Within PBEsol, hafnium oxide (HfO2) (P4_2/nmc) is found to have an average volume per atom of 11 A^3/atom. Experiment gives HfO2 (P21/c) a volume of 11.53 Å³/atom (diffraction). Within PET-OMat-S (machine-learned potential), CdZnSSe (P3m1) is found to have an average volume per atom of 25 A^3/atom. Within r²SCAN, tantalum phosphide (TaP4) (P4/mmm) is found to have an average volume per atom of 17 A^3/atom. Within PBE, LiAgCuTe2 (C2/m) is found to have an average volume per atom of 28 A^3/atom. Within PET-MAD-S 1.6 (machine-learned potential), Cu3NbSe3S (R3m) (-1% biaxial strain in the (11-20) plane) is found to have an average volume per atom of 22 A^3/atom. Within PET-MAD-S 1.6 (machine-learned potential), ScRh6C2Se2 (Pm) (+2% (010) biaxial strain) is found to have an average volume per atom of 15 A^3/atom. Within r²SCAN, LuYOsCu intermetallic (F-43m) is found to have an average volume per atom of 19 A^3/atom. Na3SbS4 (I-43m) was studied in PET-MAD-S 1.6 (machine-learned potential), where its average volume per atom equals 23 A^3/atom. When Na3SbS4 (P-421c) is measured, the volume is 23.39 Å³/atom (diffraction).